Simulation summary

BaSi4O9 (P321, #150), neutral vacant Ba site (Va_Ba), in the barium-rich limit by DFT (r2SCAN) -> formation energy 11.5 eV
BaMg2Si2O7 (C2/c), (11-2) surface, ending in Ba (out of BaO) over Ba, O (out of BaO) and 4 O by DFT (r2SCAN) -> surface formation energy 1.0 J m-2
Ag2CdSiTe4(101) surface (I-42m, #121), top layer half a layer of Cd, then Te, from the bulk band edges by r2SCAN+rVV10 -> electron affinity χ 4.5 eV
kappa-Al2O3 by DFT (r2SCAN) -> atomic volume 9 Å^3/atom [expt.: volume = 8.97 Å³/atom (diffraction)]
potassium sodium sulfide KNaS (Pnma, #62), Ba incorporated on the K sublattice (Ba_K) by r2SCAN with HSE06 band edges (remark: further charges may be stable) -> charge-state transition level (+1/0) referenced to the VBM 3.54 eV, charge-state transition level (+1/0) under the CBM 0.07 eV
intermetallic Y3Mg3Ir2Pd(10-10) surface (P-62m, #189), top layer half a layer of YMgPd, then Mg by DFT (r2SCAN) -> isotropic part of the surface stress tensor (positive for tension) 1.2 N/m
cadmium beryllium sulfide CdBeS2 (I-42d, #122), antisite Cd on the S sublattice (Cd_S) by r2SCAN with HSE06 band edges -> zero-phonon line (ZPL) for hole capture at q = +1 2.19 eV, dFC (hole capture, initial charge state +1) 0.56 eV, mean phonon energy ħω for hole capture at q = +1 36 meV, classical nonradiative hole-trapping barrier (defect charge +1 before capture) 1.19 eV, PL peak position for radiative hole capture by the +1 charge state 1.63 eV, emission linewidth at 300 K for hole capture by the +1 charge state 0.43 eV
MoPt2-type VPt2, neutral vacant Pt site (Va_Pt), in the platinum-rich limit by DFT (r2SCAN) -> ΔEf without atomic relaxation 2.38 eV, net magnetic moment change Δμ 0.2 Bohr magnetons